First-principles data

GW (G0W0 from LDA) gives tetragonal KMgP (space group P4/nmm, tetragonal) a theoretical min. direct gap of 2.652 eV.

DFT-LDA gives tetragonal TlGaTe2 (space group I4/mcm, tetragonal) (-4.5% uniaxial strain along [001]) (remark: doubtful: the gap is so narrow that the bands may be crossed or inverted) a theoretical min. direct gap of 0.094 eV.

GW (G0W0 from PBE) predicts that HfSnO4 (space group Cmmm) (-0.8% biaxial strain in the (100) plane) has a theoretical min. direct gap of 3.800 eV.

HSE predicts that rutile SnO2 (space group P4_2/mnm, tetragonal) has a theoretical min. direct gap of 2.750 eV. Measurements on it find a band gap of 3.6 eV (300 K, optical).

HSE gives tetragonal BaTiO3 (space group P4mm, tetragonal) a theoretical min. direct gap of 3.841 eV. As measured, BaTiO3 (P4mm) has a smallest direct gap of 3.13 eV (tetragonal, single crystal, 298 K, from k^2 extrapolation, optical absorption edge).

PBE0@PBE gives cubic ZrO2 a theoretical min. direct gap of 6.463 eV. In experiments on ZrO2 (monoclinic, P21/c), the smallest direct gap is 5.3 eV (electron energy loss spectroscopy).

mBJ predicts that cubic K3Sb (at 1 GPa) has a theoretical min. direct gap of 2.381 eV. Measurements on K3Sb (cubic, Fm-3m) find a band gap of 1.4 eV (p-type photocathode).

GLLB-SC predicts that monoclinic LiBO2 (space group P2_1/c, monoclinic) (-1.5% uniaxial strain along [001]) has a theoretical min. direct gap of 9.750 eV. When unstrained LiBO2 (P21/c) is measured, the optical gap is 7.56 eV (vacuum-UV transmission cutoff).

revTPSS predicts that cubic Ba2TiPbO6 (space group Fm-3m, cubic) has a theoretical min. direct gap of 1.415 eV.

GGA-PBE predicts that rhombohedral ordered SnZr0.5Ti0.5O3 (space group R3m, rhombohedral) has a theoretical min. direct gap of 2.218 eV.

HSE gives monoclinic ordered Sc0.75In0.25N (space group C2/m, monoclinic) a theoretical min. direct gap of 2.443 eV.

PBE0@PBE predicts that orthorhombic Nb2O5 (space group Cmmm, orthorhombic) has a theoretical min. direct gap of 4.721 eV. In the lab, Nb2O5 (orthorhombic, Pbam) shows a band gap of 3.5 eV.